Computed values

orthorhombic calcium carbonate (Pnma) was studied in DFT (PBE), where its m<sub>e</sub>* equals 1.41 m0.
tetragonal MnFePtNi<sub>5</sub> (P4/mmm) (-1.5% (100) biaxial strain, out-of-plane dimension fixed) was studied in DFT (PBEsol), where its magnetic moment equals 1.20 μB per atom.
wurtzite magnesium telluride (P6<sub>3</sub>mc) (-2% biaxial strain parallel to (11-20)) was studied in PET-MAD-S 1.6 (machine-learned potential), where its E<sub>strain</sub> equals 4.203 meV/atom and its average in-plane stress (σ<sub>xx</sub> + σ<sub>yy</sub>)/2 (tensile > 0) equals -0.967 GPa.
Within PET-OMAD-S (machine-learned potential), rock-salt SnSb (Fm-3m) is found to have a volume per atom of 28.1 Å³ per atom. When it is measured, the volume is 28.79 Å³/atom (diffraction).